DFT results

Experimentally, WS2 (P63/mmc) has a highest zone-centre phonon of 438 cm⁻¹ (at 300 K, by infrared reflectance, on a pressed pellet). According to optB88-vdW, rhombohedral WS₂ (remark: without LO-TO splitting) has a highest zone-center phonon of 424 cm⁻¹.

According to SevenNet-0 (machine-learned potential), PtNiGeSi [Pmm2, No. 25] (pressurized to 5 GPa) has a volume of 14 Å³ per atom.

At the PBEsol on HSE06 bands+SOC level, ordered Mg₀.₅Zn₀.₅O [P4̄m2, No. 115] shows an electron mobility at 300 K (mean over directions) of 217.3 cm²/(V s), an electron mobility at 300 K (in the basal plane) of 218.9 cm²/(V s) and an electron mobility at 300 K (along c) of 214.0 cm²/(V s).

As measured, NaO2Cl (C2/c) has a formation enthalpy of -72.65 kcal/mol, or -0.7876 eV/atom (298 K). According to PBEsol+D3, NaO₂Cl [C2/c, No. 15] has a formation energy of -1.0 eV per atom.

According to MS-PBEl, 3R-TaS₂ has a density of states within about 0.2 eV of the Fermi level of 0.746 states/eV per atom and a mean Fermi velocity of 2.710 10⁵ m/s.

At the LDA level, Y₂Sc₂GaN₅ [Immm, No. 71] (remark: doubtful: it includes the strain energy of another functional's geometry) shows a formation energy of -1.8 eV per atom.

According to SevenNet-l3i5 (machine-learned potential), Cd₄HgZnTe₆ [P3m1, No. 156] (remark: without LO-TO splitting) has a highest zone-center phonon of 158 cm⁻¹.

According to SCAN, ordered Si₀.₅Ge₀.₂₅Sn₀.₂₅ [Pmm2, No. 25] (remark: doubtful: it includes the strain energy of another functional's geometry) has a formation energy of 0.1 eV per atom.

At the r²SCAN level, foordite (SnNb₂O₆) (-1.2% strain applied along the [100] axis) shows a theoretical smallest direct gap of 2.021 eV.

Measurements on TeO2 (P41212) find a highest zone-centre phonon of 786 cm⁻¹ (at 85 K, by Raman scattering, on a single crystal). According to PBEsol, gamma-TeO₂ [P2₁2₁2₁, No. 19] (-3.6% strain applied along the [100] axis) (remark: without LO-TO splitting) has a highest zone-center phonon of 778 cm⁻¹.

At the HSE06 level, Cu₂MnSiSe₄ [I4̄2m, No. 121] (remark: without LO-TO splitting) shows a highest zone-center phonon of 418 cm⁻¹.

According to r²SCAN, Ba₂HfZrO₆ [P4/mmm, No. 123] (-2.4% (001) biaxial strain) has a lattice constant a of 5.776 Å, a lattice constant c of 4.241 Å, a density of 7.514 g/cm³, a mean distance to the nearest neighbour of 2.222 Å, a shortest distance from Zr to its first shell of neighbours of 2.054 Å and a longest distance from Zr to its first shell of neighbours of 2.120 Å.

According to HSE06, Pt₂CoIn [P4/mmm, No. 123] has a lowest optical phonon at the zone centre (negative if imaginary) of 99.35 cm⁻¹.

According to r²SCAN, MgCl2 [I-42d] (remark: doubtful: it relaxed to a cell whose proportions differ from the given one's by over 8%) has a static dielectric constant of 4.

According to PET-OMat-S (machine-learned potential), SnPb₃STeSe₂ [Pmm2, No. 25] (uniaxially strained by +2% along [100], zero transverse strain) has an energy relative to the unstrained cell of 2.599 meV/atom and a uniaxial stress, positive in tension of 1.344 GPa.

According to r²SCAN, La₂AlPtGe₂ [Pc, No. 7] has a density of states within about 0.4 eV of the Fermi level of 0.548 states/eV per atom, a highest zone-centre vibration of the computed cell of 347.3 cm⁻¹ and an energy of mixing from LaAlGe and LaPtGe in the I41md structure of 22.02 meV/atom.

According to LDA, Mn3W3Si2 [R32] has a theoretical band gap of 0.0 eV.

At the PET-OMat-S (machine-learned potential) level, Rb₂SCl₆ [Fm3̄m, No. 225] (-0.5% strain applied along the [111] axis) shows a volume of 29 Å³ per atom.

According to PBEsol, Cr2Te3Se [P21] has a density of states within about 0.4 eV of the Fermi level of 0.572 states/eV per atom, a spin polarisation near the Fermi level of -4.53 %, a shear modulus (Hill average) of 46.61 GPa, a Young's modulus (Hill average) of 115.1 GPa, a highest zone-centre vibration of the computed cell of 259.2 cm⁻¹ and a largest spin moment on one atom of 2.682 μB.

At the BLYP level, TiV₂MoN₄ [P3m1, No. 156] (remark: doubtful: it includes the strain energy of another functional's geometry) shows a formation energy of -0.9 eV per atom.

According to PBEsol, CsNaMg₂Sb₂ [P3̄m1, No. 164] (at the lattice parameters of CsNaCd₂Sb₂) (remark: without LO-TO splitting) has a highest zone-center phonon of 263 cm⁻¹.

At the PBEsol level, NiAuIn₄ [P4/mmm, No. 123] shows a formation energy of -0.2 eV per atom.

At the PET-OMat-S (machine-learned potential) level, CaVNiSb₂ [F222, No. 22] shows a highest zone-centre vibration of the computed cell of 268.8 cm⁻¹.

According to PBEsol, Li5InO4 [P2/m] (remark: without LO-TO splitting) has a highest zone-center phonon of 614 cm⁻¹.

At the SevenNet-l3i5 (machine-learned potential) level, MgTi₂Ir₃ [P4/mmm, No. 123] (remark: without LO-TO splitting) shows a highest zone-center phonon of 284 cm⁻¹.

Measurements on YGa (Cmcm) find a volume of 23.79 Å³/atom (diffraction). At the SevenNet-l3i5 (machine-learned potential) level, YGa [Cmcm, No. 63] shows a volume of 24 Å³ per atom.

According to r²SCAN, Rh₂PdZn₃ [P4/mmm, No. 123] (pressurized to 8 GPa) has a change in volume of -3.902 %.

As measured, HgTe (F-43m) has a volume of 33.70 Å³/atom (diffraction). At the PET-OMAD-S (machine-learned potential) level, HgTe [P3₂21, No. 154] shows a volume of 30 Å³ per atom.

According to vdW-DF3-opt1, PdPtNi₂Te₈ [C2/m, No. 12] has a volume of 23 Å³ per atom.

At the HSE06 level, LaScCu2O4 [P-3m1] shows a theoretical smallest direct gap of 3.679 eV.

According to rev-vdW-DF2, Sn2PtSe6 [P-31m] (-0.75% biaxial strain in the (0001) plane) has an energy relative to the unstrained cell of 1.008 meV/atom and a mean in-plane stress, positive in tension of -0.866 GPa.

At the rMS-RPBEl level, Co₂ZnGe [Cmmm, No. 65] shows a theoretical band gap of 0.0 eV.